rhombohedral ZnAl$_4$As$_4$Se(11$\bar{2}$0) surface (space group R3m) | r2SCAN+rVV10 | depth of the conduction band minimum below the vacuum level in semilocal DFT: 3.75 eV | ionization energy (IE) calculated with a semilocal XC functional: 5.53 eV
rhombohedral NaBiTe$_2$(10$\bar{1}$4) surface (space group R$\bar{3}$m) | r2SCAN+rVV10 | depth of the conduction band minimum below the vacuum level in semilocal DFT: 3.55 eV | ionization energy (IE) calculated with a semilocal XC functional: 5.05 eV
tetragonal In$_2$GeTe(110) surface (space group I$\bar{4}$2d) | r2SCAN+rVV10 | depth of the conduction band minimum below the vacuum level in semilocal DFT: 4.39 eV | ionization energy (IE) calculated with a semilocal XC functional: 4.78 eV
orthorhombic CaSnO$_3$(010) surface (space group Pnma) | r2SCAN+rVV10 (remark: from the mean of two faces 1.5 eV apart; about 1.4 eV more on a face of like energy) | depth of the conduction band minimum below the vacuum level in semilocal DFT: 2.69 eV | ionization energy (IE) calculated with a semilocal XC functional: 6.00 eV; vs experimental value: CaSnO3 (Pnma): ionisation energy 8.305 eV (film, 12 nm, in situ UPS)
orthorhombic Na$_3$VO$_4$(010) surface (space group Pmn2$_1$) | r2SCAN+rVV10 (remark: about 0.4 eV less on a face of like energy) | depth of the conduction band minimum below the vacuum level in semilocal DFT: 1.06 eV | ionization energy (IE) calculated with a semilocal XC functional: 5.54 eV
monoclinic SbSe$_2$(001) surface (space group C2/m) | r2SCAN+rVV10 | depth of the conduction band minimum below the vacuum level in semilocal DFT: 4.05 eV | ionization energy (IE) calculated with a semilocal XC functional: 4.96 eV
hexagonal SrSnO$_3$(10$\bar{1}$0) surface (space group P6$_3$/mmc) | DFT (r2SCAN) | depth of the conduction band minimum below the vacuum level in semilocal DFT: 3.79 eV | ionization energy (IE) calculated with a semilocal XC functional: 5.65 eV; vs experimental value: SrSnO3 (Pnma): ionisation energy 8.024 eV (film, 11 nm, in situ UPS)
cubic Li$_6$CdCl$_8$(100) surface (space group Fm$\bar{3}$m) | r2SCAN+rVV10 | depth of the conduction band minimum below the vacuum level in semilocal DFT: 2.28 eV | ionization energy (IE) calculated with a semilocal XC functional: 7.16 eV
tetragonal Ca$_4$As$_2$S(100) surface (space group I$\bar{4}$2d) | r2SCAN+rVV10 | depth of the conduction band minimum below the vacuum level in semilocal DFT: 1.65 eV | ionization energy (IE) calculated with a semilocal XC functional: 3.64 eV
orthorhombic LiCuSe$_2$(010) surface (space group Pnnm) | r2SCAN+rVV10 | depth of the conduction band minimum below the vacuum level in semilocal DFT: 5.32 eV | ionization energy (IE) calculated with a semilocal XC functional: 5.50 eV
monoclinic GeSeS(100) surface (space group P2$_1$/c) | r2SCAN+rVV10 | depth of the conduction band minimum below the vacuum level in semilocal DFT: 4.24 eV | ionization energy (IE) calculated with a semilocal XC functional: 6.20 eV
orthorhombic BaSm$_2$Te$_4$(100) surface (space group Pnma) | r2SCAN+rVV10 (remark: 4f levels left out) | depth of the conduction band minimum below the vacuum level in semilocal DFT: 3.30 eV | ionization energy (IE) calculated with a semilocal XC functional: 4.32 eV
low-temperature orthorhombic La$_2$NiO$_4$(001) surface | r2SCAN+U (remark: about 2.0 eV less on a face of like energy) | depth of the conduction band minimum below the vacuum level in semilocal DFT: 2.51 eV | ionization energy (IE) calculated with a semilocal XC functional: 4.99 eV
monoclinic GdTa$_3$O$_9$(101) surface (space group C2/c) | r2SCAN+rVV10 (remark: a learned potential puts a cut that couldn't be used 0.17 J/m² lower) | depth of the conduction band minimum below the vacuum level in semilocal DFT: 3.08 eV | ionization energy (IE) calculated with a semilocal XC functional: 7.73 eV
orthorhombic Ta$_2$Pd$_3$S$_8$(110) surface (space group Pbam) | r2SCAN+rVV10 | depth of the conduction band minimum below the vacuum level in semilocal DFT: 4.77 eV | ionization energy (IE) calculated with a semilocal XC functional: 5.70 eV
HgGa2S2 (space group R-3m), (0001) surface | r2SCAN+rVV10 | depth of the conduction band minimum below the vacuum level in semilocal DFT: 4.08 eV | ionization energy (IE) calculated with a semilocal XC functional: 5.56 eV
triclinic Li$_4$Ge$_5$O$_{12}$(001) surface (space group P$\bar{1}$) | r2SCAN+rVV10 (remark: about 1.5 eV less on a face of like energy) | depth of the conduction band minimum below the vacuum level in semilocal DFT: 4.03 eV | ionization energy (IE) calculated with a semilocal XC functional: 7.92 eV
NdNb2O6F (space group Imma), (110) surface | r2SCAN+rVV10 (remark: the crystal distorts in a learned potential; 4f levels left out) | depth of the conduction band minimum below the vacuum level in semilocal DFT: 4.06 eV | ionization energy (IE) calculated with a semilocal XC functional: 7.02 eV
pyrochlore Nd$_2$Zr$_2$O$_7$(211) surface | r2SCAN+rVV10 (remark: a learned potential puts a cut that couldn't be used 0.43 J/m² lower; 4f levels left out) | depth of the conduction band minimum below the vacuum level in semilocal DFT: 1.87 eV | ionization energy (IE) calculated with a semilocal XC functional: 5.91 eV
AgHg2GaTe4 (space group I-42m), (001) surface | r2SCAN+rVV10 | depth of the conduction band minimum below the vacuum level in semilocal DFT: 4.55 eV | ionization energy (IE) calculated with a semilocal XC functional: 4.83 eV
Li3NbO4 (space group I-43m), (100) surface | DFT (r2SCAN) | depth of the conduction band minimum below the vacuum level in semilocal DFT: 2.01 eV | ionization energy (IE) calculated with a semilocal XC functional: 6.60 eV
trigonal CaZn$_2$As$_2$(10$\bar{1}$1) surface (space group P$\bar{3}$m1) | r2SCAN+rVV10 (remark: about 0.6 eV more on a face of like energy) | depth of the conduction band minimum below the vacuum level in semilocal DFT: 3.13 eV | ionization energy (IE) calculated with a semilocal XC functional: 3.98 eV